First-principles data

PBE predicts that Ru2ClBr5 (Amm2) (-1.5% uniaxial strain along [100]) has a density of states within about 0.2 eV of the Fermi level of 0.706 states/eV per atom.

PBE predicts that Li2CuAs (Fm-3m) (on the lattice of Li2CuSb) has a density of states within about 0.2 eV of the Fermi level of 0.346 states/eV per atom and a mean Fermi velocity of 5.106 10⁵ m/s.

r2SCAN gives the platinum palladium silicide PtPdSi2 (P21/m) (-3% biaxial strain in the (010) plane) a density of states within about 0.2 eV of the Fermi level of 0.196 states/eV per atom, an energy relative to the unstrained cell of 20.86 meV/atom and a mean in-plane stress, positive in tension of -7.877 GPa.

LDA gives the Ru-Cu compound RuCu (Cmmm) a density of states within about 0.2 eV of the Fermi level of 1.244 states/eV per atom and a mean Fermi velocity of 3.709 10⁵ m/s.

PBE gives the Hf-W compound HfW (P4/mmm) a density of states within about 0.2 eV of the Fermi level of 1.029 states/eV per atom and a mean Fermi velocity of 4.683 10⁵ m/s.

rev-vdW-DF2 gives the titanium hafnium selenide TiHfSe4 (P-3m1) a density of states within about 0.2 eV of the Fermi level of 0.192 states/eV per atom.

rSCAN predicts that the strontium indium vanadium oxide Sr2InVO6 (P4/mmm) has a density of states within about 0.2 eV of the Fermi level of 0.076 states/eV per atom.

SCAN predicts that NaLiSn4As4 (P2/m) (+1.6% biaxial strain in the (001) plane, other dimensions held) has a density of states within about 0.2 eV of the Fermi level of 0.306 states/eV per atom.

PBEsol gives ZrNbN2 (P-6m2) a density of states within about 0.2 eV of the Fermi level of 0.377 states/eV per atom and a mean Fermi velocity of 4.332 10⁵ m/s.

LDA gives the lead germanide PbGe3 (P-4m2) (on the lattice of SnGe3) a density of states within about 0.2 eV of the Fermi level of 0.095 states/eV per atom.

LDA gives the bismuth vanadium selenide BiVSe4 (Cm) (at 1 GPa) a density of states within about 0.2 eV of the Fermi level of 0.562 states/eV per atom and a largest spin moment on one atom of 0.000 μB.

r2SCAN predicts that Pb2GeSi5 (Cm) (on the lattice of Sn2GeSi5) (remark: doubtful) has a density of states within about 0.2 eV of the Fermi level of 0.068 states/eV per atom.

PBEsol predicts that the titanium molybdenum nitride Ti4MoN5 (R-3m) (+2% biaxial strain in the (0001) plane) has a density of states within about 0.2 eV of the Fermi level of 0.480 states/eV per atom.

LDA gives zinc blende tungsten mononitride a density of states within about 0.2 eV of the Fermi level of 0.873 states/eV per atom and an energy relative to the WC type structure of 355.5 meV/atom.

LDA (VWN) gives the Nb-W-Co compound NbWCo6 (P-6m2) (+1.2% biaxial strain in the (0001) plane) a density of states within about 0.2 eV of the Fermi level of 0.972 states/eV per atom.

PBEsol gives YNi2B2C (I4/mmm) (remark: doubtful) a density of states within about 0.2 eV of the Fermi level of 0.469 states/eV per atom.

r²SCAN+rVV10 predicts that TaC (P63/mmc) (started as NiAs type) has a density of states within about 0.2 eV of the Fermi level of 0.354 states/eV per atom, a mean Fermi velocity of 5.243 10⁵ m/s, a shear modulus (Hill average) of 191.9 GPa, a Young's modulus (Hill average) of 478.6 GPa and an energy relative to the rocksalt structure of 358.4 meV/atom. In the lab, TaC (Fm-3m) shows a shear modulus of 216 GPa (room-temperature experiment of Brown et al. 1966) and a Young's modulus of 579 GPa.

rVV10 gives ThCo2Sn2 (P4/nmm) (no spin) a density of states within about 0.2 eV of the Fermi level of 1.088 states/eV per atom.

PBE gives the W-Pt compound WPt (Pmma) (-1% biaxial strain in the (100) plane) a density of states within about 0.2 eV of the Fermi level of 0.669 states/eV per atom, a mean Fermi velocity of 3.942 10⁵ m/s, an energy relative to the unstrained cell of 6.155 meV/atom and a mean in-plane stress, positive in tension of -6.420 GPa.

RPBE gives the Li-Hf-Au compound LiHfAu2 (Fm-3m) (at 2 GPa) a density of states within about 0.2 eV of the Fermi level of 0.593 states/eV per atom and a mean Fermi velocity of 6.127 10⁵ m/s.

PBEsol gives TaPbS2 (P63/mmc) (-0.8% biaxial strain in the (0001) plane) (remark: doubtful) a density of states within about 0.2 eV of the Fermi level of 0.370 states/eV per atom.

PBE+D3(BJ) gives LaVN2Br2 (Pmm2) (on the lattice of LaNbN2Br2) (remark: doubtful) a density of states within about 0.2 eV of the Fermi level of 0.148 states/eV per atom.

AM05 predicts that rock-salt LaSb (Fm-3m) has a density of states within about 0.2 eV of the Fermi level of 0.157 states/eV per atom and a mean Fermi velocity of 5.114 10⁵ m/s.

PBEsol predicts that Ag3Cu3Bi2 (Pmm2) has a density of states within about 0.2 eV of the Fermi level of 0.389 states/eV per atom.

PBE+D3(BJ) gives CuZnCl4 (P-4m2) a density of states within about 0.2 eV of the Fermi level of 0.600 states/eV per atom, a spin polarisation near the Fermi level of -53.16 % and a largest spin moment on one atom of 0.469 μB.

LDA predicts that Ag2PNS4 (Cm) (+1.6% biaxial strain in the (001) plane) has a density of states within about 0.2 eV of the Fermi level of 0.411 states/eV per atom, an energy relative to the unstrained cell of 0.438 meV/atom and a mean in-plane stress, positive in tension of 0.267 GPa.

PBEsol predicts that the niobium cobalt silicide NbCoSi2 (P4/mmm) has a density of states within about 0.2 eV of the Fermi level of 0.651 states/eV per atom and a mean Fermi velocity of 2.661 10⁵ m/s.

PW91 gives the palladium nickel silicide PdNiSi2 (P21/m) a density of states within about 0.2 eV of the Fermi level of 0.330 states/eV per atom.

LDA gives the Ag-Cu-Ni-Sn compound Ag3Cu2NiSn2 (Pmm2) a density of states within about 0.2 eV of the Fermi level of 0.346 states/eV per atom.

WC predicts that zirconium disulfide (Fm-3m) (remark: doubtful) has a density of states within about 0.2 eV of the Fermi level of 0.198 states/eV per atom.

PBEsol gives SbAl3P3As (Pmm2) a density of states within about 0.2 eV of the Fermi level of 0.249 states/eV per atom.

r2SCAN predicts that Nb2CSb (P63/mmc) (on the lattice of Nb2CAs) has a density of states within about 0.2 eV of the Fermi level of 0.340 states/eV per atom.